According to LAK, a two-dimensional structure of GeSb2Se2Te2 (+0.75% uniaxial strain along a shortest lattice vector) (remark: doubtful) has an electron affinity of 4.9 eV.
According to LDA, ordered Sc0.5In0.5N in R-3m, rhombohedral has a calculated band gap of 1.8 eV.
At the PBE level, InGaYN3 in P3m1, trigonal (on the lattice of YScInN3) shows a hole mass (harmonic mean over directions) of 0.654 m_e.
According to HSEsol, PdHfS4 in P2/m, monoclinic has a calculated smallest direct gap of 1.125 eV.
At the PBE level, Pb3Ge2Si in P3m1, trigonal shows a lattice constant a of 4.516 Å, a lattice constant c of 11.08 Å, a density of 6.745 g/cm³, a mean distance to the nearest neighbour of 2.755 Å, a shortest distance from Ge to its first shell of neighbours of 2.775 Å and a longest distance from Ge to its first shell of neighbours of 2.793 Å.
In the lab, unstrained PtSe2 (P-3m1) shows a volume of 20.18 Å³/atom (diffraction). At the PBE+D3(BJ) level, 1T-platinum(IV) selenide in P-3m1, trigonal (-1.5% biaxial strain in the (0001) plane) shows a volume of 20 Å³ per atom.
According to GFN1-xTB (tight binding), NiCo2RuSi8 in Cmmm, orthorhombic (-1% biaxial strain in the (001) plane) (remark: doubtful: it relaxed to a cell whose proportions differ from the given one's by over 8%) has a volume of 15 Å³ per atom.
Measurements on TiHfCN (alloy, Fm-3m) find a Poisson's ratio of 0.21 (sound velocity). According to PBE, TiHfCN in P4/mmm has an elastic constant C13 of 113.0 GPa, an elastic constant C33 of 617.1 GPa, an elastic constant C44 of 191.3 GPa, a Poisson's ratio (Hill average) of 0.194, a longitudinal speed of sound in a polycrystal of 7.414 km/s and a transverse speed of sound in a polycrystal of 4.568 km/s.
According to PBEsol, alpha-quartz silicon(IV) oxide in P3221, trigonal (+2% biaxial strain in the (0001) plane) (remark: doubtful) has a lowest optical phonon at the zone centre (negative if imaginary) of 107.8 cm⁻¹.
According to r2SCAN, ordered PbHf0.5Ti0.5O3 in R3m, rhombohedral has a mean electron effective mass of 1.29 electron masses.
Measurements on ZnS (P63mc) find a shear modulus of 33.3 GPa (single crystal), a Young's modulus of 87.3 GPa (single crystal), a C11 of 122 GPa (single crystal, ultrasonic), a C12 of 66.3 GPa, a C13 of 50.9 GPa and a C33 of 140 GPa (single crystal, ultrasonic). At the Stillinger-Weber (force field) level, wurtzite ZnS in P63mc shows a shear modulus (Hill average) of 22.24 GPa, a Young's modulus (Hill average) of 61.03 GPa, an elastic constant C11 of 111.2 GPa, an elastic constant C12 of 64.92 GPa, an elastic constant C13 of 63.11 GPa and an elastic constant C33 of 111.3 GPa.
At the PBE level, Ge2SiN4 in Cc, monoclinic shows a calculated smallest direct gap of 2.456 eV.
At the PBE level, SnCuAg2 in Fm-3m, cubic shows a volume of 18 Å³ per atom.
According to PET-MAD-S 1.6 (machine-learned potential), ordered Sn0.125Si0.875 in Pm, monoclinic has a volume of 22 Å³ per atom.
According to PET-OMat-S (machine-learned potential), PtMnAs in F-43m, cubic has a shear modulus (Hill average) of 27.67 GPa, a Young's modulus (Hill average) of 76.75 GPa, an elastic constant C11 of 139.5 GPa, an elastic constant C12 of 100.2 GPa, an elastic constant C44 of 34.78 GPa and a Poisson's ratio (Hill average) of 0.387.
At the PBE+D3(BJ) level, AlB5N6 in P-62m (at 1.5 GPa) shows a change in volume of -4.045 %.
According to PBE+D3, ordered Al0.5Ga1.5O3 in R3, rhombohedral has a mean electron effective mass of 0.27 electron masses.
At the PBE level, spinel CdGa2O4 in Fd-3m shows a volume of 12 Å³ per atom.
At the r2SCAN level, Ga2Ca in P63/mmc, hexagonal (remark: without LO-TO splitting) shows a highest zone-center phonon frequency of 240 cm⁻¹.
According to WC, ScIn2Cu3O6 in P-3m1, trigonal has a calculated smallest direct gap of 0.845 eV.
According to PBEsol, Mn3Ge in Pm-3n, cubic (+2% uniaxial strain along [001], other dimensions held) has a mean distance to the nearest neighbour of 2.308 Å, a shortest distance from Mn to its first shell of neighbours of 2.225 Å and a longest distance from Mn to its first shell of neighbours of 2.778 Å.
According to vdW-DF-cx, PbGeO2 in Cm, monoclinic has a formation energy of -1.2 eV per atom.
According to PBEsol, AlGaHgTe4 in I-4, tetragonal (remark: doubtful) has a mean electron effective mass of 0.12 electron masses.
Experimentally, unstrained Ni (Fm-3m) has a volume of 10.94 Å³/atom (diffraction). At the ADP (force field) level, hcp nickel in P63/mmc, hexagonal (-0.8% biaxial strain in the (11-20) plane) shows a volume of 11 Å³ per atom.